First-principles data

When the (001) face of monoclinic FeAsS in P2$_{1}$/c, no. 14 (10.5 Å film) is calculated with PBEsol (remark: doubtful), the ⟨d$_{NN}$⟩ is 2.191 Å, the vertical distance between the film's topmost and bottommost nuclei is 8.740 Å and the smallest interatomic separation is 2.109 Å.

We ran PBE on triclinic ScInSiGeO$_{7}$ in P1, no. 1 and found that its electron effective mass is 0.44 mₑ.

When the (100) face of tetragonal MoFeAl in I4mm, no. 107 (7.1 Å film) is calculated with RPBE (remark: doubtful), the electron work function is 3.82 eV.

When the (11$\bar{2}$0) face of rhombohedral ordered In$_{0.5}$Ga$_{0.5}$Te in R$\bar{3}$m, no. 166 (8.3 Å film) is calculated with MS2 (remark: doubtful: it includes the strain energy of another functional's geometry), the surface energy per unit area is 0.29 J m-2.

We ran PBEsol on tetragonal Fe$_{2}$RhCo in P4/mmm, no. 123 and found that its isotropic aggregate V$_{P}$ is 6.069 km/s, its polycrystalline transverse sound velocity is 3.125 km/s and its elastic Debye temperature θ$_{D}$ is 453.8 K.

When the (010) face of monoclinic Mg$_{3}$ZnCd$_{2}$Te$_{6}$ in Cm, no. 8 (20.4 Å film) is calculated with r²SCAN, the ⟨d$_{NN}$⟩ is 2.729 Å, the vertical distance between the film's topmost and bottommost nuclei is 18.71 Å and the smallest interatomic separation is 2.626 Å.

We ran PBEsol on the (111) face of cuprite (Cu$_{2}$O) (10.0 Å film) and found that its electron affinity (EA) is 4.61 eV. Experimentally, Cu2O (cuprite, Pn-3m) has an electron affinity of 3.2 eV.

We ran r²SCAN on the (010) face of monoclinic HfPt$_{2}$Se$_{5}$Te in Cm, no. 8 (7.5 Å film) and found that its electron affinity (EA) is 5.33 eV.

When tetragonal ordered Hf$_{0.25}$Ti$_{0.25}$Zr$_{0.5}$O$_{2}$ in I$\bar{4}$2m, no. 121 is calculated with PBE, the calculated largest E$_{g}$ near the Fermi energy is 3.453 eV and the calculated HOMO-LUMO energy gap ΔE$_{HL}$ is 3.453 eV.

We ran PBE on iron on the copper site (site 2 of 2) in rhombohedral MgCu$_{2}$ in R$\bar{3}$m, no. 166 (under -1.5% of biaxial strain in the (111) plane, 25% Fe) and found that its density of states N(E) averaged over approximately E$_{F}$ ± 0.4 eV is 0.638 states/eV per atom, its spin polarization near E$_{F}$ is -46.72 %, its total spin magnetic moment of the cell is 2.377 μ_B and its maximum spin magnetic moment on a single atom is 2.574 μ_B.

We ran EAM (force field) on gamma-TiCu in P4/nmm, no. 129 and found that its cell volume per atom is 14.8 A^3/atom. As measured, TiCu (P4/nmm) has a volume of 14.22 Å³/atom (diffraction).

We ran SevenNet-0 (machine-learned potential) on monoclinic MgCuZn$_{2}$O$_{4}$ in Pm, no. 6 and found that its heat of formation is -1.48 eV/atom.